Computed values

1. Sr₄CaTe₅ [I4/mmm]: r2SCAN+SOC hole mass (harmonic mean over directions) 0.343 m_e
2. Al₈As₅Sb₃ [R3m]: optPBE-vdW mean electron mass 0.11 m_e
3. BaCa₂P₂ [P3̄m1], +3% [112̄0] uniaxial strain, lateral dimensions fixed: DFT-PBEsol static permittivity 16.9
4. CaAuHg₃ [I4mm]: r2SCAN+D3(BJ)-ATM density of states within about 0.2 eV of the Fermi level 0.424 states/eV per atom
5. TiMo₃Si₂C₆ [P3m1], uniaxial strain ∥ [0001]: -0.75%: HISS+SOC calculated band gap 0.00 eV
6. HgMn₃S₂Te₂ [R3m], lattice fixed to that of HgZn₃S₂Te₂: DFT-PBEsol calculated band gap 0.00 eV
7. Hf₂InAlC [P4/mmm]: MS2 (remark: doubtful: it includes the strain energy of another functional's geometry) energy of formation -0.30 eV/atom
8. SrMgO₂ [P4/nmm]: DFT (r2SCAN) (remark: doubtful) hole mass (harmonic mean over directions) 1.508 m_e
9. TaMoInC [P-3m1]: SCAN energy of formation -0.22 eV/atom
10. Ti₂GaC [R3̄m]: MS-PBEl energy of formation -0.78 eV/atom
11. ScAlB₄ [P6/mmm], 1/1 superlattice: DFT-PBEsol phonon-limited resistivity at 300 K 7.3 μΩ cm
12. Ti₆PdPt [Pm3̄]: WC density of states within about 0.2 eV of the Fermi level 1.308 states/eV per atom
13. Zn₂Ga₃AlO₈ [R3̄m], (0001) plane strained biaxially by +3%: DFT-PBEsol mean in-plane stress, positive in tension 10.59 GPa
14. Zr2CSb [R-3m]: DFT (LDA) volume 17.5 Å³/atom
15. Na2SiSeO6 [R3], on the lattice of Na2SiTeO6: DFT (r2SCAN) calculated band gap 2.84 eV
16. YScAs2 [R-3m]: hybrid DFT (HSE06) (remark: doubtful: it includes the strain energy of another functional's geometry) energy of formation -1.71 eV/atom
17. LaScO₂Te [I4mm]: DFT-PBEsol lowest optical phonon at the zone centre (negative if imaginary) 73.47 cm⁻¹, mean electronic relative permittivity 8.539, long-wavelength refractive index (mean over directions) 2.922
18. CdZn₃Se₄ [Pm]: GW (G₀W₀@HSE06) calculated smallest direct gap 2.503 eV; vs measured: CdZn3Se4 (alloy, F-43m): band gap = 2.46 eV (film, 15 K, photoluminescence)
19. CaRhSi [P4/nmm]: DFT-PBEsol bulk modulus 78 GPa
20. MgAg2SnSe4 [P-42m]: SevenNet-l3i5 (machine-learned potential) bulk modulus 44 GPa
21. kotulskite (PdTe): hybrid DFT (HSE06) volume 21.3 Å³/atom; vs measured: volume = 21.17 Å³/atom (diffraction)
22. AlBN2 [R3m], +1.5% shear strain between [1-100] and [0001]: GW (G₀W₀@PBEsol) calculated band gap 4.06 eV
23. Te [Pm3̄m], pressure: 1.5 GPa: DFT (r2SCAN) density of states within about 0.2 eV of the Fermi level 0.531 states/eV per atom, mean Fermi velocity 16.34 10⁵ m/s, Drude plasma energy (mean over directions) 10.95 eV, resistivity times mean free path, ρλ (mean over directions) 6.734 10⁻¹⁶ Ω m²
24. TiNiAl₂ [Cmcm]: PET-OMAD-S (machine-learned potential) (remark: without LO-TO splitting) top optical phonon 405 cm-1
25. V₂Tl [I4/mmm]: optB88-vdW volume 16.6 Å³/atom
26. NaLiRaSnSe₄ [I4̄]: DFT (r2SCAN) volume 29.5 Å³/atom
27. ScCu₄ZnAl₂ [P4/mmm]: r2SCAN+SOC volume 13.8 Å³/atom
28. Ba₄SbCl₅ [Immm]: PET-OMat-S (machine-learned potential) volume 39.3 Å³/atom
29. TaBS [R3̄m], lattice fixed to that of TaBSe: HSEsol density of states within about 0.2 eV of the Fermi level 0.128 states/eV per atom
30. kesterite Ag₂ZnSiS₄: DD-r2SCANH calculated band gap 3.27 eV; vs measured: Ag2ZnSiS4 (Pc): optical gap = 3.28 eV
31. FeCuC₅N₆O [I4mm], +2.4% biaxial strain in (001), no Poisson relaxation: hybrid DFT (HSE06) lowest optical phonon at the zone centre (negative if imaginary) 47.38 cm⁻¹
32. CaCsSCl [R3m]: DFT (LDA) mean electron mass 0.58 m_e